DFT results

Within DFT (r2SCAN), MnCo2Sn (Fm-3m) (uniaxial strain ε = -1.5% along [110]) is found to have an atomic volume of 13 Å^3/atom. Experimentally, unstrained MnCo2Sn (Fm-3m) has a volume of 13.57 Å³/atom (diffraction).

W2Nb2CN (P3m1) was studied in PET-MAD-S 1.6 (machine-learned potential), where its atomic volume equals 13 Å^3/atom.

Within PET-OMat-S (machine-learned potential), CaIrO3-type magnesium metagermanate (uniaxial strain ε = +1.5% along [010]) is found to have an atomic volume of 10 Å^3/atom. As measured, unstrained MgGeO3 (C2/c) has a volume of 10.88 Å³/atom (293 K, diffraction).

Within DFT (PBEsol), ZnHg3Te4 (R3m) is found to have an atomic volume of 33 Å^3/atom.

Ca3Sn2PbSe6 (C2/m) was studied in r²SCAN0, where its atomic volume equals 27 Å^3/atom.

La3TaO7 (C2221) was studied in DFT (PBEsol), where its atomic volume equals 15 Å^3/atom.

Within GFN1-xTB (tight binding), B5N4Sb (I-4) is found to have an atomic volume of 8 Å^3/atom.

Ba3ZnN2O (P4/mmm) was studied in revTPSS, where its atomic volume equals 22 Å^3/atom.

Within optPBE-vdW, PoCl (C2/m) is found to have an atomic volume of 33 Å^3/atom.

Within r²SCAN-L, Cd4Hg2Se4TeS (Cm) is found to have an atomic volume of 30 Å^3/atom.

Within DFT (PBEsol), Mg2Zn3S4Te (R3m) (+1.5% (0001) biaxial strain) is found to have an atomic volume of 23 Å^3/atom.

Within DFT (PBEsol), RuTiCN (Amm2) is found to have an atomic volume of 10 Å^3/atom.

nickel monosilicide (Immm) was studied in DFT-LDA, where its atomic volume equals 12 Å^3/atom. Experiment gives NiSi (Pnma) a volume of 12.09 Å³/atom (diffraction).

Within SevenNet-l3i5 (machine-learned potential), Y3ScO (Pm-3m) is found to have an atomic volume of 22 Å^3/atom.

Mg6Pd2Cu (P-3m1) was studied in HISS, where its atomic volume equals 18 Å^3/atom.

Sr5S4Se (C2/m) was studied in DFT (r2SCAN), where its atomic volume equals 28 Å^3/atom.